trigonal Al5InAsSb5 [P3m1]; SevenNet-l3i5 (machine-learned potential); C44: 15.34 GPa; Poisson's ratio νH in the Hill approximation: 0.338; empirical Vickers hardness estimate: 2.623 GPa; polycrystalline longitudinal elastic wave velocity vl: 4.075 km s⁻¹; polycrystalline shear wave velocity: 2.016 km s⁻¹; ΘD (elastic): 216.3 K
orthorhombic AuCs4H3 [Fmmm], Fmmm order; PBEsol+D3 (remark: doubtful: it includes the strain energy of another functional's geometry); ΔEf: -0.23 eV atom⁻¹
cubic Ti7Ag [Fm-3m]; LAK; calculated band-gap energy: 0.00 eV
orthorhombic In5As3S3 [Pmm2]; PBEsol+D3(BJ) (remark: doubtful: it includes the strain energy of another functional's geometry); ΔEf: -0.30 eV atom⁻¹
La3CuTiSe7 [P63]; PET-OMat-S (machine-learned potential); bulk modulus: 50 GPa
hexagonal K3Bi [P63/mmc], at 1 GPa; PBEsol; a-axis lattice constant: 5.980 angstrom; lattice constant c: 10.59 angstrom; crystal density: 3.304 g/cm3; avg. NN distance rNN: 3.487 angstrom; shortest bond length from Bi to its first coordination sphere: 3.453 angstrom; first-shell Bi bond distance (max.): 3.881 angstrom [expt.: K3Bi (LT, Na3As type, P63/mmc) at ambient pressure: a = 6.178, c = 10.933 Å (phase stable below 673 K); K3Bi (hexagonal, P63/mmc) at ambient pressure: density = 2.98 g/cm³ (calculated density)]
orthorhombic CuNiCoAl [Pmmm]; HSEsol (remark: doubtful); Hill-averaged shear modulus GH: 57.23 GPa; VRH Young's modulus: 153.0 GPa; Poisson's ratio νH in the Hill approximation: 0.337; polycrystalline longitudinal elastic wave velocity vl: 5.576 km s⁻¹; polycrystalline shear wave velocity: 2.766 km s⁻¹; ΘD (elastic): 408.9 K
tetragonal InMnNb2 [P4/mmm]; WC; DOS near EF (about ±0.2 eV): 0.759 states/eV per atom; ⟨vF⟩: 3.412 10⁵ m/s
trigonal Hg2SrBaSb2 [P-3m1], at 2 GPa; HSE06; calculated band-gap energy: 0.00 eV
tetragonal Mn2Pd5Sb [I4/mmm]; r²SCAN+rVV10; DOS near EF (about ±0.2 eV): 0.363 states/eV per atom; highest spin magnetic moment among all atomic sites: 4.176 μ_B
CuPS3 [P42/mnm], at 1 GPa; LDA; calculated Eg^dir: 1.467 eV [expt.: CuPS3 (P42/mnm) at ambient pressure: band gap = 2.2 eV (298 K, UV-vis diffuse reflectance)]
tetragonal GaAlMn2 [P4/mmm]; PBEsol; cell volume per atom: 12.3 Å³ per atom
HfZr3Sb2As2 [P3m1]; r2SCAN; Hill-averaged shear modulus GH: 64.88 GPa; VRH Young's modulus: 163.8 GPa; C11: 169.2 GPa; C12: 76.19 GPa; C13: 89.58 GPa; C33: 188.5 GPa
orthorhombic VZrMo2Se8 [Pmm2]; r2SCAN; DOS near EF (about ±0.4 eV): 0.431 states/eV per atom; electron spin polarization in an energy window around EF: -10.67 %; highest spin magnetic moment among all atomic sites: 0.976 μ_B
cubic Li7Rh [Fm-3m]; PBEsol+SOC; DOS near EF (about ±0.2 eV): 0.401 states/eV per atom
Mg3Cu3P4 [P-43m]; PBEsol; ΔEf: -0.21 eV atom⁻¹
tetragonal NiCo2Fe [I-4m2], +1.6% biaxial strain in the (001) plane; HISS (remark: doubtful: the cells may be in different spin or electronic states, so their differences needn't come from the stated change); DOS near EF (about ±0.2 eV): 0.349 states/eV per atom; electron spin polarization in an energy window around EF: -43.61 %; highest spin magnetic moment among all atomic sites: 3.415 μ_B
trigonal Zn3MgS4 [P3m1]; LDA+U; electron band mass: 0.18 m_0
trigonal Al6N3PAs2 [P3m1]; PET-OMAD-S (machine-learned potential) (remark: without LO-TO splitting); highest Γ-point phonon frequency: 731 cm⁻¹
ZrFeBC [P4/nmm]; PBEsol (remark: not the ground state); crystal density: 6.695 g/cm3; avg. NN distance rNN: 1.848 angstrom; a-axis lattice constant: 3.322 angstrom; lattice constant c: 7.636 angstrom; mean bond length between the Zr site and its 5 nearest neighbours: 2.329 angstrom
Co3Pd [P63/mmc], spins ferromagnetic; PBEsol+SOC; net spin moment: 1.40 μ_B/atom
orthorhombic VNO2F6 [Cmmm]; LDA+U (remark: doubtful: it relaxed to a cell whose proportions differ from the given one's by over 8%); harmonic average of the effective mass of holes over crystal directions: 4.591 m_0
monoclinic C14H10N2 [P2_1/c]; SCC-DFTB+LJ (tight binding); calculated band-gap energy: 2.96 eV
BaCaY2O8 [Cm]; PBEsol; ΔEf: -2.43 eV atom⁻¹